Simulation summary

crystal, space group, case, measured, method, volume [Å³/atom]
rhombohedral hafnium silicate (HfSiO4), "R-3m, #166", (0001) plane strained biaxially by +0.75%, unstrained HfSiO4 (I41/amd): volume 10.73 Å³/atom (diffraction), DFT (PBE), 23.5
Ba2PbHfO6, P4/mmm, -, -, DFT (PBEsol), 14.9